{"formula": "hexagonal W2BS2", "sg": "No. 194", "xc": "r2SCAN", "net spin moment [Bohr magnetons per atom]": 0.00}
{"formula": "ballistically displaced Ga in GaP subjected to −1% strain", "xc": "VASP (LDA)", "minimum recoil energy for displacement [eV]": 9.86, "barrier height for the return path [eV]": 0.426, "volume change due to lattice relaxation around the pair [Å^3]": -4.06}
{"formula": "hexagonal BaPt", "sg": "No. 187", "case": "(11-21) surface", "xc": "PBE", "surface energy γ [J/m2]": 0.38}
{"formula": "triclinic Pb3ZnSnGe4O14", "sg": "No. 1", "xc": "r2SCAN", "enthalpy of formation [eV atom⁻¹]": -1.69}
{"formula": "GaAs with 43% AlAs, doped with 10^18.2 cm⁻³ Mg, grown at 800 °C with anion share 0.5", "xc": "HSE (33% exact exchange) defect energies in mass action", "common logarithm of the number of holes per cubic centimeter": 18.03, "dopant chemical potential relative to saturation [eV]": -0.0885}
{"formula": "hexagonal MoB2P4", "sg": "No. 186", "xc": "HSE06", "HSE06 bulk modulus [GPa]": 170, "G_HSE06 [GPa]": 136, "Young's modulus E from the HSE06 hybrid functional [GPa]": 323}
{"formula": "HfO2: monoclinic HfO2 with 1 F and 2 H added, and 1 O removed, in charge state +1, structure 465821", "xc": "r2SCAN", "ΔE vs. initial structure [eV]": -1.38}
{"formula": "rhombohedral NdCdPO", "sg": "No. 166", "xc": "r2SCAN", "volume [A^3/atom]": 19.7}
{"formula": "orthorhombic Tl3GaS3", "sg": "No. 36", "xc": "optB86b-vdW", "volume [A^3/atom]": 27.3}
{"formula": "β-YF3-type samarium(III) fluoride", "lab value": "density = 6.64 g/cm³ (YF3 type, phase obtained by shock compression)", "xc": "r2SCAN", "ρ [g/cm3]": 6.71, "E_hull (compound itself excluded from the hull) [meV/atom]": -1061}
{"formula": "+0.5%-strained heterostructure on GaN with the barrier sequence (AlN)_12(GaN)_2, a top contact of TiC and In incorporated in channel plane 5", "xc": "Our DFT code (PBE)", "remark": "planes in order from the GaN", "carrier density per unit area [10¹²/cm²]": 17.0, "minimum intralayer buckling δ_min of the nitride planes [Å]": 0.57, "depth of the electron gas [Å]": 9.94}
{"formula": "tetragonal Y2ThGe2", "sg": "No. 127", "xc": "r2SCAN", "enthalpy of formation [eV atom⁻¹]": -0.77}
{"formula": "orthorhombic ReOsAl3Si", "sg": "No. 38", "case": "interstitial hydrogen atom (H_i)", "xc": "r2SCAN", "binding energy for single-H insertion [eV]": -1.56, "relaxation volume of one H interstitial [Å^3]": 3.5, "change in total cell magnetisation on addition of one hydrogen atom [Bohr magnetons]": 0.00}
{"formula": "orthorhombic thallium oxychloride", "sg": "No. 59", "xc": "r²SCAN+rVV10", "enthalpy of formation [eV atom⁻¹]": -0.89}
{"formula": "orthorhombic V4B8H", "sg": "No. 42", "case": "spin polarisation off", "xc": "r2SCAN", "volume [A^3/atom]": 7.3}
{"formula": "pyrite-type NiSe2", "sg": "Pa-3", "case": "(100) surface", "xc": "r²SCAN+rVV10", "valence band maximum below the vacuum level [eV]": 4.93}
{"formula": "LiAlTiO4", "sg": "P4122", "xc": "HSE06", "theoretical electronic band gap [eV]": 4.73}
{"formula": "rhombohedral cadmium(II) chloride", "sg": "No. 166", "lab value": "band gap = 6.4 eV (single crystal, near-normal-incidence reflectance)", "xc": "r²SCAN+rVV10", "theoretical electronic band gap [eV]": 4.11}
{"formula": "tetragonal BaAu", "sg": "No. 141", "xc": "PBE", "ρ [g/cm3]": 8.06, "cohesive energy per atom [eV atom⁻¹]": 3.19, "N(E_F) [per eV per atom]": 0.82}
{"formula": "SiC (polytype 4H, dopant Al, dopant concentration 10^20.2/cm³, growth temp. 1900 °C, anion share 0.8)", "xc": "VASP (PBEsol with hybrid band edges)", "common logarithm of the number of holes per cubic centimeter": 17.59, "acceptor level E_A [eV]": 0.354, "log10 of the compensating charge density in cm⁻³": 18.32, "dopant chemical potential relative to saturation [eV]": 0.187}
{"formula": "B-doped Si with a doping level of 10^20.7 cm⁻³ and a growth temperature of 1200 °C", "xc": "VASP (PBEsol with hybrid band edges)", "common logarithm of the number of holes per cubic centimeter": 20.70, "log10 of the solubility limit in cm⁻³": 19.95, "dopant chemical potential relative to saturation [eV]": 0.478}
{"formula": "sodalite-type Cd4Al6O12S", "xc": "r2SCAN", "enthalpy of formation [eV atom⁻¹]": -2.56}
{"formula": "AuGa2", "sg": "Fm-3m", "xc": "PBE", "enthalpy of formation [eV atom⁻¹]": -0.24}
{"formula": "ballistically displaced Al in GaAs subjected to +1.5% strain", "xc": "VASP (LDA)", "minimum recoil energy for displacement [eV]": 7.46, "threshold electron energy for displacement [keV]": 84.7, "E_FP [eV]": 4.06, "barrier height for the return path [eV]": 0.405}